{"formula": "hexagonal WMo2VS8", "sg": "P-6m2", "xc": "DFT (LDA)", "total magnetic moment per atom [μB/atom]": 0.0}
{"formula": "lisitsynite (KBSi2O6)", "case": "4.5 GPa", "xc": "r2SCAN+D3(BJ)-ATM", "mean atomic volume [A^3/atom]": 11, "experiment": "KBSi2O6 (P212121) at ambient pressure: volume = 12.23 Å³/atom (diffraction)"}
{"formula": "monoclinic Cu3Sc2AlO6", "sg": "C2/m", "xc": "PBE0", "calculated E_g^dir [eV]": 4.477}
{"formula": "hexagonal Ti4ZnSiC2", "sg": "P-6m2", "xc": "PET-OMat-S (machine-learned potential)", "ΔE_f [eV/atom]": -0.7}
{"formula": "tetragonal Hf3GeO8", "sg": "P-42m", "case": "in the Hf3ZrO8 lattice", "xc": "DFT (PBE)", "mean nearest-neighbour distance [Å]": 1.987, "average distance from the Ge site to its 4 nearest neighbors [Å]": 1.822}
{"formula": "rhombohedral Zn3InScO6", "sg": "R3m", "xc": "PBE+rVV10L", "calculated E_g^dir [eV]": 1.328}
{"formula": "monoclinic PtNi7Si8", "sg": "Cm", "xc": "DFT (PBE)", "shortest Pt–neighbor distance in the first coordination shell [Å]": 2.383, "first-shell Pt bond distance (max.) [Å]": 2.756}
{"formula": "tetragonal SrPbRu2O6", "sg": "I-42m", "case": "-2% biaxial strain parallel to (110)", "xc": "MACE-MPA-0 (machine-learned potential)", "mean atomic volume [A^3/atom]": 13}
{"formula": "trigonal Mg6S3Te2Se", "sg": "P31m", "case": "+1% biaxial strain parallel to (0001)", "xc": "HSE06@PBE", "calculated energy gap [eV]": 2.8}
{"formula": "hexagonal ordered Cd0.125Mg0.875", "sg": "P-6m2", "xc": "PET-OMat-S (machine-learned potential)", "mean atomic volume [A^3/atom]": 22}
{"formula": "orthorhombic In4N3As", "sg": "Pmm2", "case": "5 GPa", "xc": "DFT (PBEsol)", "density of states within about 0.2 eV of the Fermi energy [states/eV per atom]": 0.106}
{"formula": "L12 Pt3Sn", "xc": "DFT (PBEsol)", "density of states within about 0.2 eV of the Fermi energy [states/eV per atom]": 0.294, "Fermi-surface average of v_F [10⁵ m/s]": 3.123, "G_H [GPa]": 70.29, "isotropic Young's modulus in the Voigt–Reuss–Hill (VRH) scheme [GPa]": 191.6, "stiffness matrix element C11 [GPa]": 309.4, "stiffness matrix element C12 [GPa]": 195.0}